GLLB-SC predicts that wurtzite ZnSe (+3% uniaxial strain along [11-20], other dimensions held) has an electron effective mass m* of 0.11 mₑ. Experimentally, unstrained ZnSe (F-43m) has an electron mass of 0.17 m_e.

r²SCAN predicts that RbAuC2 (P42/mmc) has an electron effective mass m* of 0.32 mₑ.

rVV10 gives monoclinic Sn₆H₁₈F₂N₂Pd (C2/m, monoclinic) an electron effective mass m* of 0.79 mₑ.

AM05 predicts that tetragonal AgCd₂InSe₄ (I4̄2m, tetragonal) (remark: doubtful: the gap is so narrow that the bands may be inverted) has an electron effective mass m* of 0.04 mₑ.

r²SCAN gives rhombohedral MgB₂GeO₆ (R3̄, rhombohedral) (+3% shear strain between [1-100] and [0001]) an electron effective mass m* of 1.05 mₑ.

r²SCAN gives trigonal CsRbCdFeH₆ (P3m1, trigonal) an electron effective mass m* of 1.47 mₑ.

DFT-LDA predicts that tetragonal BaHfN₂ (P4/nmm, tetragonal) (remark: doubtful) has an electron effective mass m* of 0.28 mₑ.

AM05 gives wolframite InNbO₄ (-1% biaxial strain in the (001) plane) an electron effective mass m* of 1.08 mₑ.

OFR2 gives orthorhombic TiCl₂ (Fmm2, orthorhombic) (-0.5% biaxial strain in the (010) plane) (remark: doubtful) an electron effective mass m* of 1.11 mₑ.

GLLB-SC gives tetragonal Ba₂Ca₂Sb₂Se (I4/mmm, tetragonal) an electron effective mass m* of 0.30 mₑ.

r2SCAN+rVV10 gives tetragonal Cs₂CrF₄ (I4/mmm, tetragonal) (remark: not the ground state; doubtful) an electron effective mass m* of 2.93 mₑ.

r²SCAN gives rhombohedral Ga₄In₃N₇ (R3m, rhombohedral) an electron effective mass m* of 0.24 mₑ.

r²SCAN gives rhombohedral MgMn₂HfO₆ (R3, rhombohedral) an electron effective mass m* of 1.80 mₑ.

DFT-LDA gives Sr3ZnSb2O9 (P-3m1) an electron effective mass m* of 0.18 mₑ.

MS0 predicts that Ba3Lu2Se6 (I4/mmm) has an electron effective mass m* of 0.87 mₑ.

DFT-LDA predicts that rhombohedral Bi₂Sb₂STe₅ (R3m, rhombohedral) (-1% uniaxial strain along [11-20]) has an electron effective mass m* of 0.20 mₑ.

r2SCAN+D3(BJ) gives triclinic C₇H₆FN₃O₄S₂ (P1, triclinic) (+2.4% biaxial strain in the (001) plane, other dimensions held) (remark: doubtful) an electron effective mass m* of 6.90 mₑ.

MS-B86bl gives rhombohedral CaCdPH (R3̄m, rhombohedral) (on the lattice of CaZnPH) an electron effective mass m* of 0.51 mₑ.

HSE06+D3 predicts that C18H12 (C2/c) (at 1.5 GPa) has an electron effective mass m* of 1.04 mₑ.

AK13 gives KBaP (F-43m) (-1.2% biaxial strain in the (110) plane) (remark: doubtful) an electron effective mass m* of 1.40 mₑ.

r²SCAN predicts that LT-TiPtGe has an electron effective mass m* of 0.57 mₑ.

rVV10 gives monoclinic FeOCl (P2/c, monoclinic) (on the lattice of FeOBr) (remark: doubtful: the gap is so narrow that the bands may be inverted) an electron effective mass m* of 3.30 mₑ.

HLE16 gives rhombohedral Sc₃Y₂Ga₂N₇ (R3m, rhombohedral) an electron effective mass m* of 0.47 mₑ.

GGA-PBEsol gives rhombohedral KB₂SbO₆ (R3̄, rhombohedral) an electron effective mass m* of 0.84 mₑ.

AM05+U gives RbKZnSe (F-43m) an electron effective mass m* of 0.45 mₑ.

GGA-PBEsol gives MgIn2O4 (Cmce) an electron effective mass m* of 0.17 mₑ.

r²SCAN predicts that BaNa2GeSSe3 (Cm) (+1% biaxial strain in the (001) plane) has an electron effective mass m* of 0.50 mₑ.

r²SCAN gives orthorhombic CsRbNiBr₅ (Imm2, orthorhombic) an electron effective mass m* of 2.21 mₑ.

GFN1-xTB (tight binding) predicts that monoclinic Si₃C₄ (C2/m, monoclinic) has an electron effective mass m* of 0.65 mₑ.

HLE17 predicts that tetragonal AgAl₃P₂Se₂ (P4̄m2, tetragonal) has an electron effective mass m* of 0.23 mₑ.

rev-vdW-DF2 gives tetragonal Bi₄Sn₃O₁₂ (I4/mmm, tetragonal) (remark: doubtful: two programs disagree under rev-vdW-DF2) an electron effective mass m* of 0.35 mₑ.

GGA-PBEsol gives monoclinic CdMnSe₂ (Cm, monoclinic) (-0.8% biaxial strain in the (001) plane) an electron effective mass m* of 0.16 mₑ.